Calculated properties

According to r²SCAN, Ga2AlBSb4 [I-42m] has a lowest ω_opt(Γ) (< 0 if imaginary) of 72.00 1/cm, a κ_l,avg (300 K) of 34.95 W m⁻¹ K⁻¹, a 300 K lattice thermal conductivity (LTC) transverse to the c axis of 36.36 W m⁻¹ K⁻¹, a lattice thermal conductivity κ_L along c at room temperature of 32.13 W m⁻¹ K⁻¹ and an orientation-averaged phonon thermal conductivity at room temperature for isotopically pure material of 35.74 W m⁻¹ K⁻¹.

According to GGA-PBEsol, Pb3CdSe2Te2 [R3m] has an a of 4.359 Å, a c lattice constant of 42.51 Å, a ρ of 8.170 g/cm³ and an average nearest-neighbour interatomic distance of 3.024 Å.

At the r2SCAN+D4 level, AlInO2 [I4mm] (+2% strain along [110], no Poisson relaxation) shows an energy relative to the unstrained structure of 5.291 meV per atom and a longitudinal stress in uniaxial tension (+) or compression (−) of 5.666 GPa.

According to MS-B86bl, Rh3Sb [P6_3/mmc] has a V/N of 15.0 Å³ per atom.

According to optB86b-vdW, PTeS2 [P1] has a CBM effective mass of 0.37 m_e.

At the r²SCAN level, Ag4Al [Cmmm] shows a ρ of 8.303 g/cm³, an average nearest-neighbour interatomic distance of 2.626 Å, an a of 4.346 Å, a lattice constant b of 9.595 Å, a c lattice constant of 4.398 Å and an average nearest-neighbor distance at the 11-coordinate Ag site of 2.916 Å.

According to r²SCAN, CuNi2Co3 [P4/mmm] has a ρ of 9.141 g/cm³, an average nearest-neighbour interatomic distance of 2.432 Å, an a of 2.432 Å, a c lattice constant of 10.98 Å and an average nearest-neighbor distance at the 12-coordinate Cu site of 2.518 Å.

At the GFN1-xTB (tight binding) level, Sn3GeSi [R3m] (applied [1-100]–[0001] shear of +5.4%) shows an energy relative to the unstrained structure of 4.788 meV per atom and a shear component of the stress tensor of 0.899 GPa.

According to MACE-MPA-0 (machine-learned potential), AlIn3PAsSb2 [Cm] has a polycrystalline longitudinal sound velocity of 3.860 km/s, a transverse elastic wave velocity in the polycrystal of 1.980 km/s and a θ_D from elastic constants of 212.4 K.

According to MACE-MPA-0+D3(BJ) (machine-learned potential), Ga6Se5S [P3m1] (at 3 GPa) has a lowest ω_opt(Γ) (< 0 if imaginary) of 16.46 1/cm.

According to GGA-PBEsol, LaMgAuAg [R3m] has a product of resistivity and electron mean free path, averaged over directions of 11.68 10⁻¹⁶ Ω m², a basal-plane ρλ of 9.671 10⁻¹⁶ Ω m², a ρλ along the c-axis of 19.98 10⁻¹⁶ Ω m², a Hill-averaged Poisson ratio of 0.329, a polycrystalline longitudinal sound velocity of 3.474 km/s and a transverse elastic wave velocity in the polycrystal of 1.754 km/s.

At the PET-MAD-S 1.6+D3(BJ) (machine-learned potential) level, HgZn5S4Te2 [R3] shows a lowest ω_opt(Γ) (< 0 if imaginary) of 42.13 1/cm.

According to GGA-PBEsol, Pt5Au [P-62m] (fixed Pt5Cu cell) has a room-temperature resistivity of 18.4 uOhm cm.

At the r²SCAN level, ThCr2Si2-type SrCo2Si2 [I4/mmm] shows a density of states within about 0.2 eV of the Fermi energy of 0.339 states/eV per atom.

According to r²SCAN, SrMg2Ti2O7 [Imm2] (at 8 GPa) has a calculated energy band gap of 2.52 eV.

According to r²SCAN, BaMgAg2Au [Imm2] has a density of states within about 0.2 eV of the Fermi energy of 0.439 states/eV per atom.

At the r2SCAN+rVV10 level, Ti2PdTe3Se3 [R3] shows a lowest ω_opt(Γ) (< 0 if imaginary) of 42.96 1/cm.

At the HSE level, Cs2TiSe3 [Cmcm] (+2% isotropic strain within the (010) plane) shows an a of 13.39 Å, a lattice constant b of 9.326 Å, a c lattice constant of 7.007 Å, a ρ of 4.180 g/cm³, an average nearest-neighbour interatomic distance of 2.838 Å and a distance from selenium to the closest atom in its first coordination shell of 2.337 Å.

According to GGA-PBEsol, Sr3Sc4O9 [R3] has a G_Hill of 61.02 GPa, an E_VRH of 158.6 GPa, a c11 of 240.1 GPa, a c12 of 102.8 GPa and a c13 of 62.27 GPa.

At the HSE06+D3 level, HgPtCl6 [C2/m] shows a calculated energy band gap of 2.57 eV.

According to LDA, Zr4Ge2CN [P-3m1] has a V/N of 15.5 Å³ per atom.

According to OFR2, BaCu2BP [I4mm] (fixed BaIr2BP cell) has a calculated energy band gap of 0.00 eV.

According to GGA-PBEsol, Cs2SnCd2Te4 [C2/m] (on the lattice of Rb2SnCd2Te4) has a low-frequency dielectric constant of 20.0.

At the r²SCAN level, Sn2HfGeN4 [Cm] ([010] axis strained uniaxially by +3%) (remark: without LO-TO splitting) shows a maximum zone-center phonon frequency (no LO-TO splitting) of 762 1/cm.

According to GFN1-xTB (tight binding), InAl3P2SbAs [Amm2] has a lowest ω_opt(Γ) (< 0 if imaginary) of -74.31 1/cm.

According to HSE, TlHgInCl6 [P312] has a calculated energy band gap of 3.76 eV.

At the r2SCAN+D3(BJ) level, KAgO2 [C2/c] shows a calculated lowest direct band-gap energy E_dir of 1.830 eV.

According to PET-MAD-S 1.6 (machine-learned potential), Hf4AgGaN2 [P-6m2] has an E_f of -1.07 eV atom⁻¹.

According to HSE, Mg5SSeTe3 [R3m] has a calculated energy band gap of 2.54 eV.

According to r²SCAN, CsK2InCl6 [R3] (+2% (0001) biaxial strain, out-of-plane dimension fixed) has a low-frequency dielectric constant of 6.0.

According to LDA, Mg2CdO3 [I4/mmm] (fixed Mg2ZnO3 cell) has a calculated energy band gap of 1.50 eV.

At the rigid-ion Morse (force field) level, Mg2SiO4 [Cmc2_1] (15 GPa) shows a V/N of 8.5 Å³ per atom. In experiments on Mg2SiO4 (Pnma) at ambient pressure, the volume is 10.34 Å³/atom (diffraction).